Compound	Symmetry	System	Theory	Calculated band gap [eV]	observed
chalcopyrite ZnGeP2	I-42d	-0.5% biaxial strain in the (110) plane	r2SCAN meta-GGA	1.42	unstrained ZnGeP2 (I-42d): band gap 2.0 eV (single crystal, absorption edge and electroreflectance)
C6N4	P21/c	+1.6% biaxial strain in the (010) plane, other dimensions held	MVS	2.41	-
HfTaNb2S8	C2/m	+2% biaxial strain in the (100) plane	HSE06+D3(BJ)	0.00	-
B1 YN	-	-1.6% biaxial strain in the (110) plane	GW (G₀W₀@r2SCAN)	0.67	unstrained YN (Fm-3m): band gap 1.5 eV